1. ScPdIn (P$\bar{6}$2m): r2SCAN mean atomic volume 19 A^3/atom
2. Sn$_{4}$GeTe$_{4}$Se (R3m): r2SCANh ΔH$_{f}$ -0.2 eV/atom
3. Ti2SnO6 (P42/mnm): r2SCAN calculated smallest direct gap 2.06 eV
4. CaHg$_{2}$Se$_{2}$S (Cmc2$_{1}$): r2SCAN+rVV10 mean atomic volume 25 A^3/atom
5. Zn2TeS (I-42d), temperature: 600, bands: hse06, carriers: holes, doping: 19: AMSET without the carriers' screening of phonons (r2SCAN's bands fitted to HSE06's, with spin-orbit coupling) AMSET-predicted Seebeck coefficient α at n$_{h}$ = 10¹⁹ cm⁻³ and T = 600 K 381 uV/K, peak thermoelectric power factor (PF) for holes calculated with AMSET at 600 K 9.8 μW/(cm K²), maximum p-type power factor along the best axis at 600 K from AMSET 12.0 μW/(cm K²), p-type power factor anisotropy at 600 K (AMSET, best-axis peak over worst-axis value at the same doping) 1.5, dimensionless figure of merit at 600 K, optimized over hole concentration, for an assumed phonon thermal conductivity 0.37
6. ilmenite cadmium titanium oxide: r2SCAN with the gap of HSE06, with independent particles film extinction coefficient at 532 nm 0.00, 532 nm refractive index (RI) of the film 2.26
7. PmSe (Fm-3m): Meep, on r2SCAN+rVV10 extinction ratio of the wire-grid polariser at a wavelength of 365 nm 3.0 dB, optical transmission through the wire-grid polarizer (WGP) at 365 nm 81 %
8. LiYSiO$_{4}$ (P2$_{1}$/c): r2SCAN ΔH$_{f}$ -3.3 eV/atom
9. Zr$_{2}$CN (R$\bar{3}$m): phonons alone in r2SCAN, at 300 K electron mean free path λ at 300 K (r2SCAN, with any SOC correction) 8.7 nm, phonon-limited electrical resistivity at 300 K (r2SCAN, including any spin-orbit correction) 12.76 μΩ·cm
10. (131) BaMg$_{11}$Au surface (C2/m): r2SCAN surface energy per unit area 0.8 J m-2
11. stannite CuZn2InS4 (I-42m): r2SCAN largest eigenvalue of κ$_{lat}$ (r2SCAN, phonon BTE, T = 300 K) 13.64 W/mK
12. ZrMoMn (Imma): r2SCAN maximum magnetic moment on an individual atom 2.75 μ_B, net magnetization 0.00 T, Fermi-level spin polarization magnitude 0.00 %, energy by which FM order is favored over the best competing order -74 meV per magnetic atom
13. SrCaTi2O6 (Cmcm): HSE06 calculated smallest direct gap 3.61 eV, crystal density 4.63 g/cm^3, ΔE vs. competing phases 14 meV/atom
14. K2MoO4 (C2/m): r2SCAN+rVV10 calculated band gap 4.8 eV
15. Ti$_{2}$Ge$_{3}$Si (Amm2), spin-orbit: if heavy: isotropic Eliashberg theory in r2SCAN isotropic Eliashberg T$_{c}$ (r2SCAN, SOC-corrected where applicable) 0.0 K
16. langasite-type La$_{3}$Ga$_{5}$ZrO$_{14}$: r2SCAN hydrostatic piezoelectric strain constant 0.0 pC/N, maximum shear piezoelectric coefficient 5.2 pC/N, highest piezoelectric coupling k² for thickness-shear vibration 0.74 %
17. FeAu4 (I4/m): r2SCAN maximum magnetic moment on an individual atom 3.38 μ_B, net magnetization 0.00 T, Fermi-level spin polarization magnitude 0.00 %, energy by which FM order is favored over the best competing order -22 meV per magnetic atom; vs observed: FeAu4 (alloy, Fm-3m): saturation moment per atom 0.52 μB (saturation magnetisation at 5 K)
18. Be$_{4}$Te$_{3}$Se (P$\bar{4}$m2), temperature: 300, grain: 20, mass of: Be, mass: 24.3: Boltzmann equation in r2SCAN+rVV10, with Be's mass set to 24.3 relative coherence contribution to the lattice thermal conductivity at 300 K (BTE, r2SCAN, one element's mass changed) 0.25 %, four-phonon contribution to the total scattering rate of heat-carrying phonons at 300 K with one element's mass modified (BTE, r2SCAN) 9.6 %, Λ$_{50}$ at 300 K (phonon BTE, r2SCAN, mass of one element changed) 132.2 nm, κ$_{ph}$,a (300 K, r2SCAN BTE, modified mass for one atomic species) 40.65 W/mK, κ$_{L}$ along b at 300 K (r2SCAN, phonon BTE, modified mass for one element) 40.65 W/mK, κ$_{ph}$ ∥ c (300 K, phonon BTE, DFT-r2SCAN, modified mass for one element) 29.05 W/mK
19. Sr$_{4}$PdO$_{6}$ (R$\bar{3}$c): r2SCAN a-axis lattice thermal conductivity at 300 K (r2SCAN, phonon BTE) 3.45 W/mK, κ$_{ph}$(300 K) parallel to b from the Peierls–Boltzmann equation at the r²SCAN level 3.45 W/mK, lattice thermal conductivity κ$_{L}$ in the c direction at 300 K from the phonon BTE with the r2SCAN functional 4.46 W/mK, phonon mean free path at 50% cumulative lattice thermal conductivity at 300 K (BTE, r2SCAN) 20.5 nm, average lattice thermal conductivity κ$_{L}$ at 300 K without isotope scattering (Boltzmann transport equation, r2SCAN) 3.80 W/mK, 4ph scattering rate Γ$_{4ph}$ normalised by the total rate for heat-carrying modes at 300 K (BTE with r2SCAN force constants) 5.3 %
20. SeO$_{2}$ (selenium(IV) oxide) (P4$_{2}$/mbc): HSE06 calculated smallest direct gap 5.34 eV
21. Ga$_{4}$Bi$_{3}$As (P$\bar{4}$3m): r2SCAN with spin-orbit coupling E$_{inv}$ (r2SCAN, negative for inverted bands) -1.56 eV
22. Sc$_{2}$SiTe (R$\bar{3}$m): the bands' velocities (r2SCAN, with PBEsol's spin-orbit correction) Drude plasma frequency calculated with r2SCAN 2.34 eV
23. Pr$_{2}$MgNi$_{2}$ (P4/mbm): r2SCAN (remark: 4f moments left out) net spin moment 0.0 Bohr magnetons per atom
24. Sb2TeS2 (R3m): r2SCAN's bands fitted to HSE06's (with spin-orbit coupling) electronic band gap used (HSE06 hybrid functional, spin-orbit effects included) 0.47 eV
25. AlSb (aluminum antimonide), temperature: 900, carriers: electrons, doping: 19: r2SCAN's bands with HSE06's correction to the gap (with spin-orbit coupling) calculated energy gap including spin-orbit interaction 1.56 eV; vs observed: AlSb (F-43m): band gap 1.6 eV
26. TaW (Pm-3m), (210) surface: r2SCAN surface energy per unit area 3.5 J m-2
27. BiIrS (P213): HSE06 calculated smallest direct gap 1.76 eV, calculated energy gap including spin-orbit interaction 1.21 eV
28. Ba$_{4}$SnSb (I4$_{1}$/amd): r2SCAN+rVV10 mean atomic volume 47 A^3/atom
29. CaCr2O4 (Pnma): hybrid HSE06, Reuss's bound at 300 K Reuss bulk modulus B$_{R}$ at 300 K (HSE06) 186.6 GPa; vs observed: bulk modulus 183 GPa (295 K, synchrotron X-ray diffraction to 16.2 GPa)
30. BiGa$_{2}$S$_{4}$ (P4/nnc): G0W0 from r2SCAN (with r2SCAN's spin-orbit coupling added) smallest direct bandgap in single-shot GW (G₀W₀) with spin–orbit effects 2.96 eV, calculated G₀W₀+SOC gap difference E$_{g}$(direct) − E$_{g}$(fundamental) 0.12 eV
31. Sm(OH)$_{3}$ (P6$_{3}$/m): HSE06+D3 (remark: 4f moments left out) net spin moment 0.0 Bohr magnetons per atom
32. NbNi4 (Imma): r2SCAN, from the optical spectrum Drude plasma energy ħω_p 2.35 eV